According to r²SCAN, the manganese gold boride MnAu3B [Pmmn] has a volume per atom of 14 Å³ per atom.
According to r²SCAN+rVV10, PdIF [Pc] has a volume per atom of 21 Å³ per atom.
At the QSGW with the vertex level, CsNa2BP2 [I4/mmm] shows a quasiparticle band gap from QSGW including vertex corrections of 3.63 eV and a minimum vertical gap Eg,dir at the vertex-corrected QSGW level of 3.70 eV.
According to r²SCAN, Ba2MgMoO6 [Fm-3m] has a volume per atom of 13 Å³ per atom.
According to r²SCAN+rVV10, NbVF6 [R-3] has a crystal density of 4.01 g/cc, a ΔE vs. competing phases of 14 meV/atom and a crystal binding energy relative to isolated atoms of 5.34 eV atom⁻¹.
According to rev-vdW-DF2, ordered HfTe0.5S1.5 [P-3m1] has a crystal density of 6.76 g/cc and an electronic DOS g(EF) of 0.18 per eV per atom.
According to r²SCAN, K3SbO4 [I-42m] has a crystal density of 3.11 g/cc and a crystal binding energy relative to isolated atoms of 3.74 eV atom⁻¹.
When Rb2KMoF6 (Fm-3m) is measured, the volume is 17.69 Å³/atom (diffraction). According to r²SCAN, the rubidium potassium molybdenum fluoride Rb2KMoF6 [Fm-3m] has a volume per atom of 19 Å³ per atom.
At the r²SCAN+U level, the yttrium manganese iron oxide Y2MnFeO6 [P31m] (remark: the magnetic order is undecided) shows a maximum atomic magnetic moment μ_max of 3.87 μ_B, a magnetisation μ0M of 0.03 T and a lowest energy among non-FM spin configurations, referenced to FM of -73 meV per magnetic atom.
According to r²SCAN+rVV10, the magnesium cadmium sulfide MgCd2S3 [Cmc2_1] has a crystal density of 3.96 g/cc, a ΔE vs. competing phases of 17 meV/atom and a crystal binding energy relative to isolated atoms of 3.36 eV atom⁻¹.
At the r²SCAN level, Be3SiB2 [I-42d] shows a B0 of 163 GPa.
At the r²SCAN+U level, the thallium nickel chloride TlNiCl3 [Pm-3m] shows a calculated Eg^dir of 2.37 eV.